Simulation summary

When PbS (Fm-3m) is measured, the zone-centre TO phonon is 64.9 cm⁻¹ (infrared absorption maximum).
Q: What does rVV10 give for rock-salt lead monosulfide?
A: The TO phonon wavenumber at the Brillouin zone centre is 61.8 cm⁻¹.

Task: estimate the HLE17 result for triclinic niobium(V) bromide in P-1 (lattice parameters and atomic positions from r2SCAN+rVV10).
Answer: calculated minimum direct band gap 1.63 eV

Task: estimate the DFT-r2SCAN result for chalcopyrite manganese germanium phosphide.
Answer: calculated bandgap energy 1.12 eV

When CoPdO2 (R-3m) is measured, the bulk modulus is 224 GPa (3-layer polytype, powder, high-pressure XRD to 10 GPa).
Q: What does DFT-HSE06 give for delafossite palladium cobalt oxide in R-3m?
A: The bulk modulus B is 233 GPa.

In the lab, UAs2 (P4/nmm) shows a = 3.96, c = 8.12 Å (X-ray diffraction).
Q: What does HSEsol give for tetragonal uranium diarsenide in P4/nmm?
A: The cell length a is 3.947 angstrom and the unit cell dimension c is 8.222 angstrom.

Q: What does DFT-PBEsol give for Heusler alloy Ru<sub>2</sub>TiGe?
A: The E<sub>f</sub> is -0.72 eV/atom.

Experiment gives Li4GeS4 (Pnma) a band gap of 4.13 eV (orthorhombic).
Task: estimate the DD-RSH-CAM with spin-orbit coupling result for orthorhombic lithium orthothiogermanate in Pnma (r2SCAN-optimized structure).
Answer: calculated bandgap energy 4.73 eV

Experiment gives LaMg (Pm-3m) a = 3.97 Å (diffraction).
Task: estimate the HSE06+D3 result for CsCl-type LaMg.
Answer: cell length a 3.878 angstrom